* TiWCo9Cu in R3m, uniaxially strained by -0.75% along [1-100]: GGA-PBEsol mean atomic volume 11 Å^3/atom
* Ga2Al3BAs6 in Cm, (010) in-plane biaxial strain of +1.2%: EV93 electron effective mass 0.18 mₑ
* BaSrZr2O6 in R3m: r²SCAN mean atomic volume 15 Å^3/atom
* CsRb3Mg2Sn2 in Pm: PET-OMAD-S (machine-learned potential) bulk modulus B0 12 GPa
* SrNa2S2 in P-3m1: r²SCAN crystallographic density Dx 2.667 g/cc, average nearest-neighbor distance 2.814 angstrom, cell length a 4.431 angstrom, cell length c 7.240 angstrom, mean distance d_avg of the 4 nearest atoms from the Na site 2.775 angstrom
* Pb3Hg2S4Te in R3m, at 4 GPa: LDA computed energy gap 0.0 eV
* SnS in Pmn21: r2SCAN+rVV10 (remark: doubtful: it relaxed to a cell whose proportions differ from the given one's by over 8%) mean atomic volume 26 Å^3/atom; vs measured: SnS (Pnma): volume 24.54 Å³/atom (diffraction)
* Rh3NiGa2 in P-3m1, -1% uniaxial strain along [1-100]: r²SCAN magnetic moment 0.3 μB/atom